Calculated properties

trigonal Al1 Ga1 Sb2 (space group P3m1) was studied in PBE+D3 (remark: without LO-TO splitting), where its maximum zone-center phonon frequency (no LO-TO splitting) equals 313 cm^-1. Within MACE-MPA-0 (machine-learned potential), tetragonal Nb2 Ru7 Ta5 (space group P4/mmm) (remark: without LO-TO splitting) is found to have a maximum zone-center phonon frequency (no LO-TO splitting) of 174 cm^-1. Within SevenNet-l3i5 (machine-learned potential), tetragonal Co6 Nb1 Ta1 (space group P4/mmm) (remark: without LO-TO splitting) is found to have a maximum zone-center phonon frequency (no LO-TO splitting) of 269 cm^-1. Within PET-MAD-S 1.6 (machine-learned potential), monoclinic As3 Mo1 Ta1 (space group C2/m) (remark: without LO-TO splitting) is found to have a maximum zone-center phonon frequency (no LO-TO splitting) of 303 cm^-1. Within PET-OMAD-S (machine-learned potential), rhombohedral Cd1 Te8 Zn7 (space group R3m) (remark: without LO-TO splitting) is found to have a maximum zone-center phonon frequency (no LO-TO splitting) of 199 cm^-1. Within SevenNet-l3i5 (machine-learned potential), monoclinic Co1 Ni2 Pt1 Si4 (space group Pm) (remark: without LO-TO splitting) is found to have a maximum zone-center phonon frequency (no LO-TO splitting) of 383 cm^-1. Within PBE+D3(BJ), chalcopyrite cadmium silicon diarsenide ((001) in-plane biaxial strain of +1.5%) (remark: without LO-TO splitting) is found to have a maximum zone-center phonon frequency (no LO-TO splitting) of 384 cm^-1. tetragonal Ba1 Ca1 O6 Sn2 (space group P4/mmm) was studied in MACE-MPA-0 (machine-learned potential) (remark: without LO-TO splitting), where its maximum zone-center phonon frequency (no LO-TO splitting) equals 746 cm^-1. orthorhombic As2 Ga4 P1 Sb1 (space group Amm2) was studied in GFN1-xTB (tight binding) (remark: without LO-TO splitting), where its maximum zone-center phonon frequency (no LO-TO splitting) equals 284 cm^-1. Within GGA-PBEsol, tetragonal niobium monophosphide (NbP) (space group I41md) ((001) in-plane biaxial strain of +1.6%, no out-of-plane cell relaxation) (remark: without LO-TO splitting) is found to have a maximum zone-center phonon frequency (no LO-TO splitting) of 379 cm^-1. Experiment gives unstrained NbP (non-centrosymmetric body-centred tetragonal (NbAs type), I41md) a highest zone-centre phonon of 389.2 cm⁻¹ (single crystal, 300 K, polarized micro-Raman). rock-salt copper(II) oxide (at 4 gigapascals) was studied in PET-MAD-S 1.6 (machine-learned potential) (remark: without LO-TO splitting), where its maximum zone-center phonon frequency (no LO-TO splitting) equals 393 cm^-1. Experiment gives CuO (monoclinic (tenorite), C2/c) at ambient pressure a highest zone-centre phonon of 625 cm⁻¹ (powder, 300 K, Raman spectroscopy). Within PET-OMat-S (machine-learned potential), monoclinic N6 Ti5 Zr1 (space group C2/m) (remark: without LO-TO splitting) is found to have a maximum zone-center phonon frequency (no LO-TO splitting) of 580 cm^-1. rhombohedral GeSe (space group R3m) was studied in r²SCAN+rVV10 (remark: without LO-TO splitting), where its maximum zone-center phonon frequency (no LO-TO splitting) equals 171 cm^-1. Measurements on GeSe (gamma, hexagonal layered, P63mc) find a highest zone-centre phonon of 269 cm⁻¹ (Raman spectroscopy). hexagonal Ge1 Pd1 Pt1 (space group P-62m) was studied in SevenNet-l3i5 (machine-learned potential) (remark: without LO-TO splitting), where its maximum zone-center phonon frequency (no LO-TO splitting) equals 221 cm^-1. trigonal Al1 Ga1 N2 (space group P3m1) ((0001) in-plane biaxial strain of +2.4%) was studied in GGA-PBEsol (remark: without LO-TO splitting), where its maximum zone-center phonon frequency (no LO-TO splitting) equals 747 cm^-1. Within PBEsol+D3(BJ), trigonal Au3 Na1 Se2 (space group P-3m1) (remark: without LO-TO splitting) is found to have a maximum zone-center phonon frequency (no LO-TO splitting) of 254 cm^-1.